Calculated properties

| Formula | Symmetry | Case | Functional | Remark | Result | measured |
|---|---|---|---|---|---|---|
| LiNaNbO$_6$Ta | R3 | - | PBEsol | - | directional harmonic mean hole mass ⟨1/m$_h$*⟩⁻¹ 2.754 m0 | - |
| Cd$_4$HgMg$_3$Te$_8$ | Pm | - | GLLB-SC | - | CBM effective mass 0.13 m0 | - |
| AlCo$_6$Mo | P$\bar{6}$m2 | (11$\bar{2}$0) biaxial strain, ε = -1.6% | PBE | doubtful | strain-induced change in total energy 6.839 meV atom⁻¹ | - |
| MoSe$_4$W | P$\bar{6}$m2 | - | optB88-vdW | - | lowest zone-center optical phonon frequency (negative if imaginary) 31.70 cm-1 | - |
| Bi$_2$Se$_3$ | Pnma | - | LDA | - | largest Bi–ligand distance in the first coordination shell 3.332 angstrom | - |
| Fe$_2$GeO$_4$ | I$\bar{4}$2m | - | PBE | not the ground state | volume 13.3 Å3/atom | Fe2GeO4 (Fd-3m): volume = 10.63 Å³/atom (diffraction) |
| Li2InPb | Fm-3m | - | r2SCAN | doubtful: the k-mesh, or the interpolation on it, may be too coarse | mean density of states in a window of roughly ±0.2 eV centred on E$_F$ 0.289 states/eV per atom; Fermi-surface average of v$_F$ 12.51 10⁵ m/s | - |
| C$_4$NbTi$_3$ | P$\bar{4}$3m | - | PET-OMat-S (machine-learned potential) | without LO-TO splitting | highest-frequency Γ mode without LO–TO splitting 713 cm-1 | - |
| BiSb5Se9 | - | sheet, +1.6% uniaxial strain in its plane, at right angles to a shortest lattice vector | HSE06@PBE | doubtful: the k-points may have missed a band edge, or a crossing of bands | calculated electronic band gap 0.97 eV | - |
| Mn$_4$TaTi | C2/m | - | PBE | - | ΔE$_f$ -0.24 eV atom⁻¹ | - |
| AlCoCu | P3m1 | - | r2SCAN | - | calculated electronic band gap 0.00 eV | - |
| Co$_2$PdPt | Pmmm | (001) biaxial strain, ε = +1.5% | PBEsol | - | mean density of states in a window of roughly ±0.2 eV centred on E$_F$ 1.180 states/eV per atom; Fermi-surface average of v$_F$ 3.100 10⁵ m/s; spin polarization near E$_F$ -68.30 %; highest spin magnetic moment among all atomic sites 1.863 μB; average of the two in-plane principal stresses (tension taken as positive) 6.463 GPa | - |